DFT results

When 18R-ZnS (R3m) is calculated with Stillinger-Weber (force field), the volume is 19.7 Å³ per atom. In experiments on ZnS (P63mc), the volume is 19.81 Å³/atom (diffraction).
When BaO3Pt (C2/m, No. 12) is calculated with r²SCAN-L, the volume is 15.5 Å³ per atom.
When HfLiPbRh (F-43m, No. 216) is calculated with SCAN, the volume is 16.7 Å³ per atom.
When Cd6SSe7Zn2 (P3m1, No. 156) (+4.5% equibiaxial strain in (0001)) is calculated with r2SCAN, the volume is 28.3 Å³ per atom.